Computed values

r2SCAN meta-GGA gives Y2CuAu (Fm-3m) a lowest optical phonon at the zone centre (negative if imaginary) of 60.01 cm⁻¹.

WC gives trigonal ScGeIO₆ (P312, trigonal) (remark: doubtful: it relaxed to a cell whose proportions differ from the given one's by over 8%) a lowest optical phonon at the zone centre (negative if imaginary) of 47.26 cm⁻¹.

r2SCAN+D3(BJ) predicts that trigonal HfPtSe₃Te (P3m1, trigonal) ((0001) plane strained biaxially by +0.75%) (remark: without LO-TO splitting) has a top optical phonon of 216 cm-1.

GGA-PBEsol predicts that orthorhombic Fr₂CuAgTiS₄ (C222, orthorhombic) has a lowest optical phonon at the zone centre (negative if imaginary) of 23.37 cm⁻¹, a mean electronic relative permittivity of 5.631 and a long-wavelength refractive index (mean over directions) of 2.373.

PET-MAD-S 1.6 (machine-learned potential) predicts that Ti5AgAl4 (P4/mmm) has a volume of 16.2 Å³/atom.

r2SCAN meta-GGA predicts that trigonal AlBP₂ (P3m1, trigonal) (+1.5% uniaxial strain parallel to [11̄00]) has a mean transverse strain of -0.243 %.

PET-OMat-S (machine-learned potential) predicts that Mg3Ti2Ru (P4/mmm) has an energy of formation of -0.14 eV/atom.

GGA-PBEsol predicts that ErPdSb (F-43m) has an energy of formation of -1.05 eV/atom.

HSE06 hybrid DFT gives rhombohedral Zn₃In₂Te₂ (zinc indium telluride) (R3̄m, rhombohedral) a calculated band gap of 0.00 eV.

HSE12s gives Au3Zn (P-6m2) a volume of 16.9 Å³/atom. Experimentally, Au3Zn (Cmce) has a volume of 16.26 Å³/atom (diffraction).

HISS+SOC predicts that rhombohedral SrY₂P (strontium yttrium phosphide) (R3̄m, rhombohedral) (at the lattice parameters of CaY₂P) has a density of states within about 0.2 eV of the Fermi level of 0.813 states/eV per atom and a mean Fermi velocity of 2.861 10⁵ m/s.

GGA-PBEsol predicts that orthorhombic copper germanium selenide has a volume of 21.2 Å³/atom. Experimentally, Cu2GeSe3 (Cc) has a volume of 21.48 Å³/atom (293 K, diffraction).